Simulation summary

With PBEsol, we obtain for Mg5Zn2O7 (space group C2/m) a formation energy of -2.37 eV/atom.
Calculations on TiNb2TaC4 (space group P2/m, no. 10) with PBEsol yield a bulk modulus of 313 GPa.
With MACE-MPA-0 (machine-learned potential), we obtain for MgLa2ZrO6 (space group P21/c) a shear modulus (Hill average) of 67.08 GPa and a Young's modulus (Hill average) of 172.7 GPa.
With SevenNet-l3i5 (machine-learned potential), we obtain for VTaTiC3 (space group P3m1) a formation energy of -0.69 eV/atom.
Calculations on W2MoGeSi5 (space group Cm) with PBE (remark: doubtful) yield a density of states within about 0.2 eV of the Fermi level of 0.106 states/eV per atom.
With PET-OMAD-S (machine-learned potential), we obtain for SiC (space group I-4m2, no. 119) ((001) plane strained biaxially by +1%) a volume of 10.8 Å³/atom. In the lab, unstrained SiC (R3m) shows a volume of 10.35 Å³/atom (diffraction).
With WC, we obtain for TiWCN (space group R3m, no. 160) (pressurized to 3 GPa) a volume of 9.9 Å³/atom.
With LDA, we obtain for PbBi4Te7 (space group P-3m1, no. 164) (remark: doubtful: it includes the strain energy of another functional's geometry) a formation energy of -0.21 eV/atom. When it is measured, the formation enthalpy is -253 kJ/mol (298 K).